[GGA-PBEsol] BaAg₂BSe₄ (I4̄2m), C substitutional on B, 1 in every 4 substituted: ΔE_sub = 2.39 eV
[N12] Ti₂Co₃Al (Cmmm) (remark: doubtful: it includes the strain energy of another functional's geometry): heat of formation = -0.51 eV/atom
[r²SCAN] VMn₂As (Fm3̄m), Ge substitutional on As, 1 in every 8 substituted: electronic DOS in a window of about ±0.4 eV centered on the Fermi energy = 0.436 states/eV per atom
[GGA-PBEsol] Zn2Se3O (Pn-3m): electronic DOS in a window of about ±0.4 eV centered on the Fermi energy = 0.645 states/eV per atom
[LDA] Ge8SnSe7 (P1), far pair (remark: doubtful: it includes the strain energy of another functional's geometry): E_int of the pair (< 0 for attraction) = -0.400 eV
[GGA-PBEsol] forsterite (dimagnesium silicate) (Pnma): volume per atom = 10.4 Å³/atom [experimental value: volume = 10.37 Å³/atom (diffraction)]
[HSE06] Ti₂ZrMoSe₈ (C2/m): computed E_g = 0.00 eV
[vdW-DF2] Ba2ScPbO6 (Fm-3m), neutral Sc vacancy, 40-atom cell, from the pure elements (remark: doubtful: it includes the strain energy of another functional's geometry): ΔE_f = 13.66 eV
[MACE-MPA-0 (machine-learned potential)] RbCoCl3 (P63/mmc), Bi substituting for Co, 1 in 6: ΔE_sub = -0.38 eV
[r²SCAN+D3(BJ)-ATM+SOC] CaNb₂Ir₂ (I4/mmm), neutral Ir vacancy, simulation box of 25 atoms: electronic DOS in a window of about ±0.4 eV centered on the Fermi energy = 0.581 states/eV per atom
[r²SCAN] ScZrP₂ (P4/mmm), (110) surface plane, 5.2 Å thin film: surface energy = 0.86 J/m²
[GGA-PBEsol] TiNb₂N₃ (P6̄m2), (112̄0) surface plane, 5.8 Å thin film: surface energy = 2.99 J/m²